ordered Ge1.5Si1.5N4 (R3), (0001) in-plane biaxial strain of -2.4% by DFT (PBE) -> theoretical band gap 3.08 eV
Bi3AsO7 (P-1) by HSE06@PBE -> theoretical band gap 3.21 eV
ordered Mg0.5Hg0.5Cl2 (P-4m2), at 4 GPa by r2SCAN+D4 -> theoretical band gap 2.55 eV
Ti6AlBSb (P-6) by DFT (PBEsol) -> theoretical band gap 0.00 eV
Ba2RuNbO6 (P4/mmm), +3% uniaxial strain along [110], other dimensions held by LAK -> theoretical band gap 0.00 eV
rock-salt AgBr by GW (G0W0@LDA) -> theoretical band gap 1.97 eV; vs lab value: band gap = 2.68 eV (0 K, indirect)
SrSi2 (P4332) by PBE+D3(BJ) -> theoretical band gap 0.00 eV; vs lab value: band gap = 0.04 eV (infrared optical conductivity)
Ta4Ge3C (P-43m) by DFT (LDA) -> theoretical band gap 0.00 eV